compound & symmetry & system & functional & remark & result & measured \\
\hline
NbScO4 & P-4m2 & external pressure of 2 GPa & PBE & - & lattice constant a 3.506 Å; c lattice constant 5.231 Å; D_calc 5.213 g/cm^3; mean distance to the closest neighbouring atom 2.013 Å; smallest first-neighbour distance of niobium 1.973 Å; longest Nb bond length in the first coordination shell 1.973 Å & - \\
SnZrSrPbO6 & P4/mmm & external pressure of 5 GPa & PBEsol & - & lattice constant a 4.073 Å; c lattice constant 16.20 Å; D_calc 7.423 g/cm^3; mean distance to the closest neighbouring atom 2.191 Å; smallest first-neighbour distance of zirconium 2.037 Å; longest Zr bond length in the first coordination shell 2.063 Å & - \\
AgLiCO3 & Pm & - & PBE & - & lattice constant a 3.316 Å; lattice parameter b 9.408 Å; c lattice constant 4.961 Å; D_calc 3.840 g/cm^3; mean distance to the closest neighbouring atom 1.543 Å; ∠(a, c) of the conventional cell 102.3 degrees & - \\
Na3AsSe4 & P-421c & external pressure of 3 GPa & LDA & - & lattice constant a 6.950 Å; c lattice constant 6.949 Å; D_calc 4.549 g/cm^3; mean distance to the closest neighbouring atom 2.530 Å; avg. 1NN shell distance (Se site) 2.334 Å & - \\
ordered ZnSe0.5Te0.5 & P3m1 & - & PBE & - & lattice constant a 4.208 Å; c lattice constant 6.912 Å; D_calc 5.285 g/cm^3; mean distance to the closest neighbouring atom 2.533 Å & - \\
ordered Hf0.25Zr0.5Ti0.25Se2 & R3m & external pressure of 4 GPa & PBEsol & - & lattice constant a 4.854 Å; c lattice constant 34.75 Å; D_calc 7.310 g/cm^3; mean distance to the closest neighbouring atom 2.609 Å & - \\
Ni3Ag2CuSn2 & Pmm2 & +3% biaxial strain in the (001) plane & r2SCAN & - & lattice constant a 4.297 Å; lattice parameter b 4.354 Å; c lattice constant 6.347 Å; D_calc 9.687 g/cm^3; mean distance to the closest neighbouring atom 2.611 Å; smallest first-neighbour distance of silver 2.692 Å & - \\
SnGeO4 & Pmn21 & - & PBE & - & lattice constant a 3.082 Å; lattice parameter b 9.330 Å; c lattice constant 4.631 Å; D_calc 6.367 g/cm^3; mean distance to the closest neighbouring atom 1.963 Å; smallest first-neighbour distance of tin 2.038 Å & - \\
Hf2Zr3S7Se3 & P3m1 & +1.5% biaxial strain in the (0001) plane & rev-vdW-DF2 & - & lattice constant a 3.728 Å; c lattice constant 29.39 Å; D_calc 5.127 g/cm^3; mean distance to the closest neighbouring atom 2.594 Å; smallest first-neighbour distance of selenium 2.687 Å; longest Se bond length in the first coordination shell 2.705 Å & - \\
hexagonal MoP & - & (0001) biaxial strain, ε = -2% & PBEsol & - & lattice constant a 3.145 Å; c lattice constant 3.218 Å; D_calc 7.644 g/cm^3; mean distance to the closest neighbouring atom 2.426 Å; smallest first-neighbour distance of molybdenum 2.426 Å; longest Mo bond length in the first coordination shell 2.426 Å & unstrained MoP (P-6m2): density 7.2 g/cm³ (X-ray); unstrained MoP (WC type, hexagonal, P-6m2): a = 3.23, c = 3.207 Å \\
CdZnO2 & Cm & -1% biaxial strain in the (001) plane & PBE & - & lattice constant a 12.52 Å; lattice parameter b 3.410 Å; c lattice constant 8.376 Å; D_calc 6.024 g/cm^3; mean distance to the closest neighbouring atom 2.066 Å; smallest first-neighbour distance of cadmium 2.167 Å & - \\
Ga2MoSc & Pmm2 & (001) biaxial strain, ε = +1% & PBEsol & - & lattice constant a 2.886 Å; lattice parameter b 4.537 Å; c lattice constant 5.172 Å; D_calc 6.874 g/cm^3; mean distance to the closest neighbouring atom 2.779 Å; smallest first-neighbour distance of gallium 2.736 Å & - \\
CuO & P4/nmm & - & rVV10 & - & lattice constant a 3.871 Å; c lattice constant 3.233 Å; D_calc 5.454 g/cm^3; mean distance to the closest neighbouring atom 1.963 Å & CuO (monoclinic, C2/c): density 6.4 g/cm³ (298 K) \\
ordered Ge0.5Si0.5O2 & I41md & uniaxial strain ε = +2.25% along [001] & PBEsol & - & lattice constant a 6.051 Å; c lattice constant 5.701 Å; D_calc 5.240 g/cm^3; mean distance to the closest neighbouring atom 1.805 Å; smallest first-neighbour distance of oxygen 1.785 Å; longest O bond length in the first coordination shell 1.903 Å & - \\
VNbLi2F6 & R3 & - & PBEsol & doubtful & lattice constant a 4.992 Å; c lattice constant 14.21 Å; D_calc 4.412 g/cm^3; mean distance to the closest neighbouring atom 1.986 Å; smallest first-neighbour distance of lithium 1.940 Å; longest Li bond length in the first coordination shell 2.096 Å & - \\
Pb3Zr2O7 & I4/mmm & at 12 GPa & r2SCAN & - & lattice constant a 4.061 Å; c lattice constant 20.55 Å; D_calc 8.977 g/cm^3; mean distance to the closest neighbouring atom 2.148 Å; smallest first-neighbour distance of zirconium 2.031 Å; longest Zr bond length in the first coordination shell 2.091 Å & - \\
4H-Ag & - & initially P63/mmc & PBEsol & - & lattice constant a 2.872 Å; c lattice constant 9.335 Å; D_calc 10.75 g/cm^3; mean distance to the closest neighbouring atom 2.863 Å; minimum distance from Ag to any other atom 2.863 Å & a = 2.886, c = 10 Å (diffraction); Ag (Fm-3m): density 10.5 g/cm³ (pure) \\
TiMoTe4 & P4/mmm & (001) biaxial strain, ε = -1.5% & PBEsol & - & lattice constant a 4.667 Å; c lattice constant 6.774 Å; D_calc 7.362 g/cm^3; mean distance to the closest neighbouring atom 2.868 Å; smallest first-neighbour distance of titanium 2.906 Å; longest Ti bond length in the first coordination shell 2.906 Å & - \\
Be & P63/mmc & (0001) biaxial strain, ε = -1.6% & PBEsol & - & lattice constant a 2.222 Å; c lattice constant 3.550 Å; D_calc 1.971 g/cm^3; mean distance to the closest neighbouring atom 2.190 Å; smallest first-neighbour distance of beryllium 2.190 Å; longest Be bond length in the first coordination shell 2.222 Å & unstrained Be (P63/mmc): density 1850 kg/m³ (at STP); unstrained Be (hcp, P63/mmc): a = 2.285, c = 3.583 Å \\
VLiF5 & C2/c & ferromagnetic & PBEsol & doubtful & lattice constant a 8.150 Å; lattice parameter b 6.563 Å & - \\
Al4Cu2NiPt & Pmmm & (001) biaxial strain, ε = -1% & PBEsol & - & lattice constant a 2.983 Å; lattice parameter b 5.782 Å; c lattice constant 5.996 Å; D_calc 7.850 g/cm^3; mean distance to the closest neighbouring atom 2.540 Å; smallest first-neighbour distance of aluminum 2.517 Å & - \\
Ta4ZrC5 & C2/m & (001) biaxial strain, ε = +1.2% & PBE & - & lattice constant a 10.73 Å; lattice parameter b 3.233 Å; c lattice constant 7.803 Å; D_calc 12.37 g/cm^3; mean distance to the closest neighbouring atom 2.240 Å; smallest first-neighbour distance of zirconium 2.298 Å & - \\
Y2CoGa8 & P4/mmm & +2.4% biaxial strain in the (110) plane & LDA & - & lattice constant a 4.147 Å; c lattice constant 11.12 Å; D_calc 6.904 g/cm^3; mean distance to the closest neighbouring atom 2.677 Å; smallest first-neighbour distance of cobalt 2.435 Å; longest Co bond length in the first coordination shell 2.435 Å & unstrained Y2CoGa8 (Ho2CoGa8 type, P4/mmm): a = 4.226, c = 11.04 Å \\
ThCr2Si2-type PrCo2Si2 & I4/mmm & -0.8% biaxial strain in the (001) plane & PBE & - & lattice constant a 3.917 Å; c lattice constant 9.873 Å; D_calc 6.904 g/cm^3; mean distance to the closest neighbouring atom 2.440 Å; smallest first-neighbour distance of silicon 2.287 Å; longest Si bond length in the first coordination shell 2.287 Å & - \\
GaIn2N3 & Cm & uniaxial strain ε = -2.4% along [001] & PBE & - & lattice constant a 12.85 Å; lattice parameter b 3.468 Å; c lattice constant 8.008 Å; D_calc 6.564 g/cm^3; mean distance to the closest neighbouring atom 2.050 Å; smallest first-neighbour distance of gallium 1.951 Å & - \\
Ga6P4SbAs & Pm & (001) biaxial strain, ε = -3.6% & PBEsol & - & lattice constant a 6.595 Å; lattice parameter b 3.806 Å; c lattice constant 9.837 Å; D_calc 4.970 g/cm^3; mean distance to the closest neighbouring atom 2.339 Å; smallest first-neighbour distance of antimony 2.505 Å & - \\
Mn3Cu3ZnAl5 & P4mm & - & PBEsol & - & lattice constant a 2.775 Å; c lattice constant 19.80 Å; D_calc 6.053 g/cm^3; mean distance to the closest neighbouring atom 2.555 Å & - \\
SnLi2N2 & P-3m1 & - & PBEsol & - & lattice constant a 3.257 Å; c lattice constant 5.441 Å; D_calc 5.335 g/cm^3; mean distance to the closest neighbouring atom 2.093 Å; smallest first-neighbour distance of nitrogen 2.054 Å; longest N bond length in the first coordination shell 2.249 Å & - \\
InAg & P-6m2 & uniaxial strain ε = +0.75% along [11-20] & PBE & - & lattice constant a 3.246 Å; c lattice constant 4.679 Å; D_calc 8.616 g/cm^3; mean distance to the closest neighbouring atom 2.997 Å; smallest first-neighbour distance of silver 2.997 Å; longest Ag bond length in the first coordination shell 3.272 Å & - \\
Al2NP & R3m & (0001) biaxial strain, ε = -1% & PBE+D3(BJ) & - & lattice constant a 3.410 Å; c lattice constant 17.45 Å; D_calc 2.806 g/cm^3; mean distance to the closest neighbouring atom 2.018 Å; smallest first-neighbour distance of aluminum 1.898 Å; longest Al bond length in the first coordination shell 2.035 Å & - \\
NbCoS4 & - & atomically thin sheet, +1.5% uniaxial strain along the shortest lattice vector & PBE & - & lattice constant a 3.416 Å; lattice parameter b 5.365 Å; mean distance to the closest neighbouring atom 2.333 Å; geometric thickness (center to center of the outermost atoms) 3.048 Å; smallest first-neighbour distance of sulfur 2.314 Å; longest S bond length in the first coordination shell 2.469 Å & - \\
MoCo2Ge3 & Pmc21 & - & PBE & - & lattice constant a 3.562 Å; lattice parameter b 8.992 Å; c lattice constant 5.341 Å & - \\